DFT results

- NiAs-type scandium monotelluride in P6_3/mmc: SevenNet-0 (machine-learned potential) volume 25.6 Å³ per atom
- chalcopyrite silver gallium ditelluride: PBEsol volume 29.8 Å³ per atom [experimental value: volume 29.51 Å³/atom (diffraction)]
- germanium carbide in R-3m, uniaxial [0001] strain of +2.4%, laterally clamped: GLLB-SC mean electron mass 0.30 electron masses
- B3 zinc(II) oxide, external pressure of 10 GPa: PBEsol elastic constant C44 51.80 GPa, Poisson's ratio (Hill average) 0.427, longitudinal speed of sound in a polycrystal 6.140 km/s, transverse speed of sound in a polycrystal 2.197 km/s, elastic Debye temperature 333.1 K [experimental value: ZnO (P63mc) at ambient pressure: Poisson's ratio 0.358 (single crystal), longitudinal speed of sound 6.4 km/s (300 K), Debye temperature 440 K (calorimetric, adiabatic calorimetry below 20 K); ZnO (zincite, P63mc) at ambient pressure: transverse speed of sound 2.95 km/s]